DFT results

| Formula | Space group | Theory | Result | measured |
|---|---|---|---|---|
| Ra2SrI6 | Immm | HSE06 | calculated E_g^dir 4.43 eV | - |
| BaHgO2 | P21212 | r2SCAN+rVV10 | volume 19.5 Å³ per atom | BaHgO2 (P6322): volume 20.59 Å³/atom (diffraction) |
| Mg2SnO4 | Pbam | r2SCAN | volume 11.1 Å³ per atom | - |
| ScPdAs | F-43m | derived from perturbation theory for the dielectric response (r2SCAN) | largest principal refractive index 4.05; average Born effective charge of Pd -1.97 e | - |
| Cs4RbAu2Cl3 | P2/m | r2SCAN+rVV10 | volume 34.4 Å³ per atom | - |
| BaAg2GeS4 | I-42m | r2SCAN | formation enthalpy -0.93 eV atom⁻¹ | - |
| RbCuO | Cmcm | r2SCAN+rVV10 | volume 22.9 Å³ per atom | RbCuO (I4/m): volume 22.12 Å³/atom (diffraction) |
| rhombohedral KNbO3 | R3m | r2SCAN | max. k_t² 56.2 %; maximum longitudinal piezoelectric constant e_33 7.36 C/m² | - |
| In3AsSe3 | P3m1 | HSE06+D3 | calculated E_g^dir 0.98 eV; crystallographic density D_x 5.87 g/cc; signed distance to the hull of all other phases (positive above) 16 meV/atom | - |
| BiI2Cl | Imm2 | r2SCAN | formation enthalpy -0.71 eV atom⁻¹ | - |
| beta-SrCN2 | R-3m | HSE06 | calculated E_g 4.44 eV | - |
| BaPd2Cd3 | P6/mmm | r2SCAN | crystallographic density D_x 8.29 g/cc; cohesive energy of the solid 2.75 eV atom⁻¹; total DOS at the Fermi energy 0.60 per eV per atom | - |